Calculated properties

Formula; Symmetry; System; Theory; Remark; Result; experiment
AuCu3-type ThSn3; Pm-3m; (001)-plane biaxial strain: -2%; DFT (PBEsol); -; "DOS within ~0.2 eV of E_F 0.692 states/eV per atom; mean carrier speed at the Fermi energy 5.843 10⁵ m/s; average in-plane stress (tensile positive) -1.640 GPa"; -
CsCl-type TiRu; -; -; DFT (PBEsol); -; "DOS within ~0.2 eV of E_F 0.254 states/eV per atom; mean carrier speed at the Fermi energy 7.322 10⁵ m/s"; -
ordered Hf0.5Zr0.5W2; F-43m; -; r2SCAN meta-GGA; -; DOS within ~0.2 eV of E_F 0.381 states/eV per atom; -
TiNbO4; P-4m2; at 6 GPa; r²SCAN+rVV10; -; "DOS within ~0.2 eV of E_F 0.610 states/eV per atom; spin polarisation of the electronic states near the Fermi level 98.20 %; maximum site-projected spin moment 0.520 μ_B"; -
Mo3Si; Fm-3m; -; DFT (PBEsol); -; "DOS within ~0.2 eV of E_F 0.735 states/eV per atom; mean carrier speed at the Fermi energy 4.422 10⁵ m/s"; -
NbZr2O6; P-3m1; -; rSCAN; -; DOS within ~0.2 eV of E_F 0.732 states/eV per atom; -
CuAuSn8; C222; -; DFT-LDA; -; DOS within ~0.2 eV of E_F 0.445 states/eV per atom; -
MnGaAlS4; -; two-dimensional (2D) nanosheet; DFT (PBEsol); not the ground state; "DOS within ~0.2 eV of E_F 0.253 states/eV per atom; spin polarisation of the electronic states near the Fermi level 21.02 %; maximum site-projected spin moment 3.951 μ_B"; -
Pd3Fe; R-3m; -; WC; -; "DOS within ~0.2 eV of E_F 0.968 states/eV per atom; mean carrier speed at the Fermi energy 3.696 10⁵ m/s; spin polarisation of the electronic states near the Fermi level -24.29 %; maximum site-projected spin moment 2.976 μ_B"; Pd3Fe (Pm-3m): ordered moment = 3 μB (for Fe, atomically ordered, neutron diffraction)
ordered Ge0.75Sn0.25; P-6m2; -; r2SCAN meta-GGA; -; DOS within ~0.2 eV of E_F 0.418 states/eV per atom; -
Ti2Ta2Si3Ge; Pmm2; -; r2SCAN meta-GGA; -; DOS within ~0.2 eV of E_F 0.459 states/eV per atom; -
hcp Ni; P6_3/mmc; -; DFT-LDA; -; "DOS within ~0.2 eV of E_F 1.898 states/eV per atom; spin polarisation of the electronic states near the Fermi level -82.91 %; maximum site-projected spin moment 0.624 μ_B; E − E_fcc 27.88 meV per atom"; Ni (Fm-3m): ordered moment = 0.6 μB (for Ni, reduced to saturation at 0 K)
NbSSe; R3m; -; GFN1-xTB (tight binding); -; "DOS within ~0.2 eV of E_F 1.435 states/eV per atom; mean carrier speed at the Fermi energy 1.217 10⁵ m/s; isotropic shear modulus μ (Hill approximation) 25.80 GPa; modulus of elasticity (Hill average) 68.82 GPa; elastic tensor component C11 89.93 GPa; elastic tensor component C12 45.49 GPa"; -
Se; Pbam; -; PBE+D3(BJ); -; "DOS within ~0.2 eV of E_F 0.489 states/eV per atom; isotropic shear modulus μ (Hill approximation) 17.72 GPa; modulus of elasticity (Hill average) 48.16 GPa; E − E(P3221) 101.9 meV per atom"; Se (amorphous): shear modulus = 3.7 GPa, Young's modulus = 10 GPa
Fe6GeSi; P4/mmm; -; DFT (PBE); -; "DOS within ~0.2 eV of E_F 0.726 states/eV per atom; spin polarisation of the electronic states near the Fermi level -61.17 %; maximum site-projected spin moment 2.156 μ_B"; -
CoPtGeSi; Pmn2_1; -; DFT (PBEsol); -; DOS within ~0.2 eV of E_F 0.195 states/eV per atom; -